Simulation summary

- ordered Cd₀.₅Zn₀.₅S [P4̄m2]: PBE hole eff. mass (directional harmonic avg.) 0.337 m_0
- AlB2-type NbB₂: PBEsol DOS within ~0.4 eV of EF 0.324 states/eV per atom, polycrystalline shear modulus in the Voigt-Reuss-Hill approximation 211.8 GPa, E_Hill 515.3 GPa, C11 609.0 GPa, C12 123.5 GPa, C13 205.1 GPa [expt.: Young's modulus = 637 GPa (ε, AlB2 type)]
- Sc₃PbC (scandium lead carbide) [Pm3̄m]: PBEsol (remark: without LO-TO splitting) maximum zone-center phonon frequency (no LO-TO splitting) 503 cm-1
- Nb-Ir-Cu compound Nb₂IrCu [Pmm2]: PBE formation energy per atom -0.22 eV atom⁻¹
- ScGa₂InN₄ (scandium gallium indium nitride) [Cmmm]: MACE-MPA-0 (machine-learned potential) average volume per atom 11.2 Å^3/atom
- ordered K₀.₅Na₀.₅H [P4/mmm]: PBEsol elastic-constant Debye temperature TD 384.2 K
- TaWN (tantalum tungsten nitride) [P3m1]: PBEsol bulk elastic modulus 317 GPa
- GaAl2N3 [I4/mmm], -2.25% biaxial strain in the (100) plane: PBEsol bulk elastic modulus 294 GPa
- hexagonal WC [P-6m2], at 7.5 GPa: PET-OMat-S (machine-learned potential) (remark: without LO-TO splitting) maximum zone-center phonon frequency (no LO-TO splitting) 631 cm-1
- ZnO (zinc oxide) [F4̄3m], at 10 GPa: RPBE hole eff. mass (directional harmonic avg.) 0.401 m_0 [expt.: ZnO (P63mc) at ambient pressure: hole mass = 0.59 m_e (overall value)]
- SrMg₂Sb₂ (strontium magnesium antimonide) [P3̄m1], (0001) biaxial strain, ε = -2%: PBEsol average volume per atom 28.9 Å^3/atom [expt.: unstrained SrMg2Sb2 (P-3m1): volume = 29.96 Å³/atom (diffraction)]
- fcc Li: PBEsol e-ph coupling constant 0.383, electron mean free path at 300 K 10.48 nm [expt.: Li (phase not stated): electron–phonon coupling constant = 0.41 (empirical, from tunnelling, Tc and specific heat)]
- brucite MgH₂O₂: r²SCAN+D4 theoretical band-gap energy 5.31 eV
- Ti-Ta-Cu compound TiTaCu₂ [P6̄m2]: PET-OMAD-S (machine-learned potential) softest optical mode frequency at q = 0 (negative if unstable) 63.93 cm-1
- ScAl₂N₃ (scandium aluminum nitride) [I4̄m2]: PBE theoretical band-gap energy 2.43 eV
- gamma-TiCu [P4/nmm]: PBE average volume per atom 14.5 Å^3/atom [expt.: volume = 14.22 Å³/atom (diffraction)]
- Ba₂MgWSe₆ (barium magnesium tungsten selenide) [Fm3̄m]: PET-MAD-S 1.6 (machine-learned potential) bulk elastic modulus 58 GPa
- HfTa₂C₃ (hafnium tantalum carbide) [P3̄m1]: PET-OMat-S (machine-learned potential) softest optical mode frequency at q = 0 (negative if unstable) 102.2 cm-1
- YScInN3 [I4mm]: PET-MAD-S 1.6 (machine-learned potential) average volume per atom 13.0 Å^3/atom
- PbTiO₃ (lead titanium oxide) [P4mm]: PBEsol (remark: doubtful) κL,c(300 K) 3.183 W/mK [expt.: thermal conductivity = 2 W/(m K) (single crystal)]
- ZnTe [F-43m], at 1 GPa: PBEsol hole eff. mass (directional harmonic avg.) 0.188 m_0, polycrystalline shear modulus in the Voigt-Reuss-Hill approximation 24.27 GPa, E_Hill 63.71 GPa, C11 77.37 GPa, C12 46.26 GPa [expt.: ZnTe (F-43m) at ambient pressure: shear modulus = 23 GPa (polycrystal, 298 K), Young's modulus = 61.3 GPa (bulk sample, nanoindentation), C12 = 40.7 GPa (300 K); ZnTe (cubic, F-43m) at ambient pressure: C11 = 71.34 GPa (single crystal, 298 K); ZnTe (zincblende, F-43m) at ambient pressure: hole mass = 0.6 m_e]
- magnesite (MgCO3) [R-3c], -0.8% biaxial strain in the (10-10) plane: LDA average volume per atom 9.0 Å^3/atom [expt.: unstrained MgCO3 (R-3c): volume = 9.31 Å³/atom (diffraction)]
- B2 ScRu [Pm-3m]: r²SCAN DOS within ~0.2 eV of EF 0.844 states/eV per atom, average band velocity magnitude at EF 5.655 10⁵ m/s
- ordered Sc₀.₅Ga₀.₅N [R3̄m]: PBEsol density 5.765 g/cm³, average nearest-neighbor distance 2.162 Å, a-axis length 3.106 Å, unit-cell parameter c 14.76 Å, avg. NN distance at the Ga site (6 neighbors) 2.150 Å
- ordered Zr₀.₇₅Ti₀.₂₅N [Pm3̄m]: PBEsol density 6.941 g/cm³, average nearest-neighbor distance 2.243 Å, a-axis length 4.487 Å, avg. distance from Ti to its 6 NNs 2.243 Å, avg. distance from Zr to its 6 NNs 2.243 Å
- Mo [Im3̄m], at 7.5 GPa: PBE C44 109.5 GPa, ν_VRH 0.310, longitudinal acoustic velocity (polycrystalline average) 6.676 km s⁻¹, vt (polycrystal) 3.503 km s⁻¹, elastic-constant Debye temperature TD 469.1 K [expt.: Mo (Im-3m) at ambient pressure: C44 = 110 GPa (single crystal, 293 K, ultrasonic), longitudinal speed of sound = 6475 m/s (293 K), transverse speed of sound = 3.4 km/s (293 K), Debye temperature = 380 K (approximate value); Mo (bcc, Im-3m) at ambient pressure: Poisson's ratio = 0.32 (298 K)]
- hexagonal close-packed Lu, at 4 GPa: PBEsol softest optical mode frequency at q = 0 (negative if unstable) 76.48 cm-1, phonon contribution to the basal-plane electrical resistivity at 300 K 50.31 uOhm cm, phonon resistivity ρph parallel to c at T = 300 K 23.96 uOhm cm, e-ph coupling constant 0.638, electron mean free path at 300 K 2.638 nm [expt.: Lu (P63/mmc) at ambient pressure: resistivity = 76.6 μΩ cm (in the basal plane, 295 K, handbook value), resistivity = 34.7 μΩ cm (single crystal, along c, 298 K), electron–phonon coupling constant = 0.31]
- Al1 B3 N4 [P4̄3m], strained +1.12% in shear between [110] and [001]: PBEsol on HSE06 bands + spin-orbit coupling μn (directional avg., T = 300 K) 714.0 cm²/Vs, hole mobility μh at 300 K (averaged over directions) 186.1 cm²/Vs
- RhCu [P3m1]: LDA DOS within ~0.2 eV of EF 1.002 states/eV per atom, average band velocity magnitude at EF 3.533 10⁵ m/s
- TiMoSi (titanium molybdenum silicide) [I4₁md]: r²SCAN softest optical mode frequency at q = 0 (negative if unstable) -114.4 cm-1
- C54-TiSi₂, (001) biaxial strain, ε = +1%: r²SCAN DOS within ~0.2 eV of EF 0.343 states/eV per atom, polarization-averaged intraband plasma energy 5.228 eV, direction-averaged resistivity scaling figure of merit (ρ0λ) 12.59 10⁻¹⁶ Ω m², energy relative to the unstrained structure 2.896 meV per atom, direction-averaged in-plane stress σip (positive for tension) 3.279 GPa [expt.: unstrained TiSi2 (Fddd): plasma energy = 4.2 eV (optical)]
- Al3 N1 P2 [P3m1], (112̄0) biaxial strain, ε = +1.6%: PBEsol theoretical band-gap energy 0.00 eV